{"compound": "SrAgLaIn", "space_group": "P4mm, tetragonal", "method": "LAK", "remark": "doubtful", "mean carrier speed at the Fermi energy [10⁵ m/s]": 3.060}
{"compound": "fluorosulfuryl azide", "space_group": "Cc, monoclinic", "method": "HSE06+D3(BJ)", "lowest zone-center optical phonon frequency (negative if imaginary) [cm⁻¹]": 45.42}
{"compound": "ZnP2Te", "space_group": "R3m, rhombohedral", "method": "HSE06+D3(BJ)", "computed energy band gap [eV]": 0.4}
{"compound": "Pb2Sb2O4IBr", "space_group": "Pm, monoclinic", "method": "HSE06", "computed energy band gap [eV]": 3.2}
{"compound": "CaN6", "space_group": "P21/m, monoclinic", "method": "PET-OMat-S (machine-learned potential)", "remark": "doubtful: the cell is unstable against strain in DFT", "Voigt–Reuss–Hill shear modulus [GPa]": 12.18, "modulus of elasticity (Hill average) [GPa]": 30.47, "isotropic Poisson ratio (VRH)": 0.251, "vL (polycrystal) [km s⁻¹]": 4.274, "isotropic aggregate VS [km s⁻¹]": 2.465, "Debye temperature from elastic constants [K]": 332.7}
{"compound": "ScInAlN3", "space_group": "P3m1, trigonal", "method": "LDA", "mean atomic volume [Å³ per atom]": 10}
{"compound": "VPd2Zn", "space_group": "Fmmm", "method": "optB86b-vdW", "density of states within about 0.4 eV of the Fermi energy [states/eV per atom]": 0.867, "highest spin moment of any atom [μB]": 1.510}
{"compound": "In4P3As", "space_group": "P3m1, trigonal", "system": "under uniaxial strain of +2.4% in the [0001] direction, other dimensions fixed", "method": "r2SCAN", "computed energy band gap [eV]": 0.5}
{"compound": "FrPtH2", "space_group": "Cmcm, orthorhombic", "method": "PBEsol", "formation energy from the elements [eV per atom]": -0.3}
{"compound": "Nb5Pd", "space_group": "Cmmm, orthorhombic", "system": "biaxially strained by +2% in the (010) plane, cell otherwise fixed", "method": "HSE06", "computed energy band gap [eV]": 0.0}
{"compound": "VSe4", "space_group": "P4/mcc, tetragonal", "method": "PBEsol", "mean atomic volume [Å³ per atom]": 20}
{"compound": "Ag2Cu3Al2", "space_group": "C2/m", "method": "PET-MAD-S 1.6 (machine-learned potential)", "formation energy from the elements [eV per atom]": -0.1}
{"compound": "WVS3Se", "space_group": "P3m1", "method": "HSE06+D3(BJ)", "computed energy band gap [eV]": 0.0}
{"compound": "NaLiIn2Se4", "space_group": "I-4, tetragonal", "method": "r2SCAN", "direction-averaged hole mass mh (harmonic mean) [mₑ]": 0.575}
{"compound": "RbSnInBr5Cl", "space_group": "P1, triclinic", "method": "PBEsol", "average bond length from Br to its 2 closest atoms [angstrom]": 2.823}
{"compound": "delafossite cuprous aluminate", "space_group": "R-3m, rhombohedral", "method": "PBEsol", "remark": "without LO-TO splitting", "highest optical phonon frequency at Γ [cm⁻¹]": 753, "experimental value": "highest zone-centre phonon 767 cm⁻¹ (delafossite, powder, Raman spectroscopy)"}
{"compound": "Ga3AsSb2", "space_group": "P3m1, trigonal", "system": "at a pressure of 4 GPa", "method": "r2SCAN", "mean atomic volume [Å³ per atom]": 25}
{"compound": "Sc3AuZn3Si2", "space_group": "P-62m", "method": "PBEsol", "mean atomic volume [Å³ per atom]": 17}
{"compound": "Y2CoRu3P4", "space_group": "C222, orthorhombic", "system": "(001)-plane biaxial strain: +1%", "method": "PET-OMat-S (machine-learned potential)", "remark": "without LO-TO splitting", "highest optical phonon frequency at Γ [cm⁻¹]": 386}
{"compound": "KAlS2", "space_group": "I-4m2", "method": "MACE-MPA-0 (machine-learned potential)", "mean atomic volume [Å³ per atom]": 23}
{"compound": "Y2RuNi3", "space_group": "R-3m, rhombohedral", "method": "rVV10", "formation energy from the elements [eV per atom]": -0.4}
{"compound": "CaHN", "space_group": "Ama2, orthorhombic", "method": "SOGGA", "mean atomic volume [Å³ per atom]": 11}
{"compound": "KInO2", "space_group": "P63/mmc, hexagonal", "method": "r2SCAN", "formation energy from the elements [eV per atom]": -1.8}
{"compound": "zinc-blende indium antimonide", "method": "PET-OMat-S (machine-learned potential)", "mean atomic volume [Å³ per atom]": 36, "experimental value": "volume 33.98 Å³/atom (diffraction)"}
{"compound": "Ba3MoO6", "space_group": "C2/m, monoclinic", "method": "PBEsol", "bulk modulus B [GPa]": 99}
{"compound": "CoAs2", "space_group": "P21/c", "system": "-1% uniaxial strain along [010]", "method": "r2SCAN+rVV10", "computed minimum direct band gap [eV]": 0.299, "experimental value": "unstrained CoAs2 (P21/c): band gap 0.35 eV (thermal gap, approximate)"}
{"compound": "4H-ZnS", "space_group": "P63mc", "system": "+0.8% uniaxial strain along [0001]", "method": "r2SCAN", "mean atomic volume [Å³ per atom]": 20, "experimental value": "unstrained ZnS (4-layer polytype, P63mc): volume 19.81 Å³/atom (diffraction)"}
{"compound": "Cr2Ta2C3", "space_group": "C2/m", "system": "+2% biaxial strain in the (010) plane", "method": "r2SCAN+rVV10", "mean atomic volume [Å³ per atom]": 11}
{"compound": "IrPdCuGa", "space_group": "F-43m, cubic", "method": "HSEsol+SOC", "density of states within about 0.2 eV of the Fermi energy [states/eV per atom]": 0.254, "mean carrier speed at the Fermi energy [10⁵ m/s]": 7.169, "Voigt–Reuss–Hill shear modulus [GPa]": 81.17, "modulus of elasticity (Hill average) [GPa]": 217.4, "C11 [GPa]": 286.9, "C12 [GPa]": 193.9}
{"compound": "InGa4PAs4", "space_group": "R3m, rhombohedral", "method": "r2SCAN", "lowest zone-center optical phonon frequency (negative if imaginary) [cm⁻¹]": 39.83}
{"compound": "TlHF2", "space_group": "R-3m", "method": "PET-MAD-S 1.6 (machine-learned potential)", "lowest zone-center optical phonon frequency (negative if imaginary) [cm⁻¹]": 65.79}
{"compound": "InGaSe2I2", "space_group": "Cm, monoclinic", "method": "rVV10", "electron band mass [mₑ]": 0.17}